DFT results

YUO₄ (#141) | SevenNet-0 (machine-learned potential) (remark: without LO-TO splitting) | ω_max(Γ): 566 1/cm
BiTlSeTe (#187) | GGA-PBEsol | mean atomic volume: 31.3 Å3/atom
FeAgO₄ (#82), +0.8% biaxial strain in the (100) plane | r²SCAN | lattice parameter c: 4.576 Å | crystal density: 4.431 g cm⁻³ | average nearest-neighbor distance: 1.717 Å | d_min(Fe–first shell): 1.640 Å | longest Fe bond length in the first coordination shell: 1.641 Å
Na₂TlCl₅ (#107) | DFT-LDA | electron band mass: 0.37 m0
Ac2O3 (P-3m1), -2% biaxial strain in the (0001) plane | r²SCAN | electron band mass: 0.33 m0
B2 iron monosilicide | r²SCAN | mean atomic volume: 10.2 Å3/atom
V5Tl (Cmmm) | r²SCAN | compression modulus: 170 GPa
tetradymite (Bi₂STe₂) (#166) | r2SCAN+rVV10 | mean atomic volume: 31.9 Å3/atom [lab value: volume 32.29 Å³/atom (diffraction)]
Mn₂HgC (#166) | optB86b-vdW (remark: doubtful: it includes the strain energy of another functional's geometry) | ΔHf: 0.03 eV/atom
Co₃Ga₂B₂ (#65) | RPA@r2SCAN (remark: doubtful: it includes the strain energy of another functional's geometry) | ΔHf: -0.12 eV/atom
Sn₄PbSe₅ (#87), +2.4% uniaxial strain along [100], other dimensions held | r²SCAN | strain-induced change in total energy: 5.247 meV/atom | σ (uniaxial, tension positive): 2.416 GPa
Pb₃S₂Te (#12), Immm order | GGA-PBEsol | relative energy vs. C2/c ordering: 4.684 meV/atom
KGeO₂H (#63) | DSH | calculated min. direct gap: 5.491 eV
CaZrO3 (I4/mcm) | HSE | crystal density: 4.527 g cm⁻³ | average nearest-neighbor distance: 2.155 Å | lattice parameter a: 5.657 Å | lattice parameter c: 8.220 Å | ⟨d⟩ from the Ca site to its 8 NNs: 2.659 Å [lab value: CaZrO3 (perovskite type, Pnma): density 4.621 g/cm³ (X-ray cell volume)]
NaAlSe₂ (#122), +0.8% uniaxial strain along [110] | r²SCAN | electron band mass: 0.24 m0
LiAl₂B₆ (#191) | GGA-PBEsol | ΔHf: -0.15 eV/atom
silver(I) selenide (#63) | SevenNet-l3i5 (machine-learned potential) (remark: doubtful: it relaxed to a cell whose proportions differ from the given one's by over 8%) | Hill-averaged shear modulus GH: 7.63 GPa | E_Hill: 20.61 GPa | ν (Hill average): 0.350 | polycrystalline longitudinal sound velocity: 2.259 km/s | transverse sound velocity vt of the polycrystalline aggregate: 1.085 km/s | Debye temperature (elastic): 123.9 K [lab value: Ag2Se (P212121): Debye temperature 141 K (298 K)]
AgC2S2O6F6 (P-1) | r2SCAN+D3(BJ) | lattice parameter a: 4.859 Å | lattice parameter b: 4.983 Å | lattice parameter c: 10.82 Å | crystal density: 3.008 g cm⁻³ | average nearest-neighbor distance: 1.440 Å [lab value: a = 4.912, b = 5.114, c = 11.033 Å (on the paper's own axes)]
delafossite copper gallium oxide | AM05 | electron band mass: 0.44 m0
ScNi (#221) | PET-OMAD-S (machine-learned potential) (remark: without LO-TO splitting) | ω_max(Γ): 201 1/cm
ordered BaCuCrTe₀.₅S₂.₅ (#6) | r²SCAN | lattice parameter a: 8.326 Å | lattice parameter b: 3.882 Å | lattice parameter c: 8.670 Å | crystal density: 4.954 g cm⁻³ | average nearest-neighbor distance: 2.522 Å | ∠(a, c) of the conventional cell: 108.3 deg
AlGaN2 (P-3m1) | r²SCAN | hole eff. mass (directional harmonic avg.): 0.782 m0 | median of the energy distribution of optical transitions: 8.851 eV
AmOBr, sheet, +2.25% biaxial strain in its plane | r²SCAN | net magnetization: 2.00 μB per atom
C₁₈H₁₂Br₄ (#2) | r2SCAN+D3(BJ) (remark: doubtful) | hole eff. mass (directional harmonic avg.): 0.552 m0